DFT results

Compound & Symmetry & System & observed & Functional & Remark & Result \\
\hline
Cu3AlRh2O6 & C2/m & - & - & GGA-PBEsol & - & conduction-band effective mass 0.84 m_e \\
HfSiC2 & P3m1 & - & - & GGA-PBEsol & - & hole effective mass m_h* harmonically averaged over directions 0.916 m_e \\
ordered AlAs0.5Sb0.5 & P-4m2 & at 4 GPa & - & GGA-PBEsol & - & conduction-band effective mass 0.17 m_e \\
NbP & Cmcm & - & - & GGA-PBE & - & electronic density of states near the Fermi level (within about 0.2 eV) 0.531 states/eV per atom; mean magnitude of the group velocity on the Fermi surface 4.357 10⁵ m/s \\
rock-salt NaBr & Fm-3m & - & bulk modulus 19.9 GPa (298 K) & GGA-PBE & - & compression modulus 20 GPa \\
2H-ZnS & - & -1% uniaxial deformation along [0001] & unstrained ZnS (F-43m): highest zone-centre phonon 278 cm⁻¹ (at 16 K, by Raman scattering) & Stillinger-Weber (force field) & without LO-TO splitting & highest optical phonon frequency at Γ 475 cm⁻¹ \\
BN & F-43m & +1.5% (001) biaxial strain & unstrained BN (F-43m): volume 5.91 Å³/atom (diffraction) & GGA-PBEsol & - & volume 6.0 Å^3/atom \\
ScInN2 & R3m & - & - & GGA-PBE & - & conduction-band effective mass 0.20 m_e \\